According to PET-OMat-S (machine-learned potential), YBiSbO₄Br [I4/mmm] (+0.75% biaxial strain in the (001) plane) (remark: without LO-TO splitting) has a highest-frequency Γ mode without LO–TO splitting of 533 cm⁻¹.

According to PBEsol, TiRu₃O₈ [P2/m] (-3% biaxial strain in the (001) plane, other dimensions held) has a calculated energy gap of 0.00 eV.

According to r²SCAN+D3(BJ), SnSiSSe₃ [P3m1] has a formation enthalpy of -0.41 eV atom⁻¹.

According to PBEsol, AgCrS2 [R3m] (-4.5% biaxial strain in the (0001) plane) has a largest on-site spin moment of 2.743 μB, a strain energy of 29.42 meV atom⁻¹ and an average in-plane stress (tensile positive) of -6.080 GPa. In experiments on unstrained AgCrS2 (R3m), the ordered moment is 2.66 μB (for Cr, 1.5 K, neutron powder diffraction).

According to PBE, Cs2MoNaF6 [Fm-3m] (-1.2% biaxial strain in the (111) plane) has a volume of 17.9 Å^3/atom.

According to PBEsol, HfMoCN [P3m1] has a volume of 10.7 Å^3/atom.

According to PBEsol, CoNi₂Si [Fm-3m] has an average DOS within approximately ±0.2 eV of the Fermi level of 1.266 states/eV per atom, a Fermi-surface average of vF of 2.166 10⁵ m/s, a spin polarization P close to the Fermi level of -56.50 % and a largest on-site spin moment of 1.196 μB.

At the r2SCAN level, CdPbSSe [R3m] (remark: doubtful: it includes the strain energy of another functional's geometry) shows a formation enthalpy of -0.58 eV atom⁻¹.

According to PBEsol, CdZnSeTe [P3m1] (+2.4% uniaxial strain along [11-20]) has a strain energy of 1.930 meV atom⁻¹ and a σ (uniaxial, tension positive) of 0.996 GPa.

At the HSE06 level, Sn₂GeSi [P-4m2] shows a calculated min. direct gap of 0.579 eV.

According to PET-MAD-S 1.6 (machine-learned potential), TaTi₄C₅ [I4/mmm] (-0.8% biaxial strain in the (100) plane) has a strain energy of 2.254 meV atom⁻¹ and an average in-plane stress (tensile positive) of -4.356 GPa.

At the LDA level, an isolated sheet of zirconium(IV) sulfide (+1.5% uniaxial strain along a shortest lattice vector, other dimensions held) shows a calculated min. direct gap of 1.475 eV.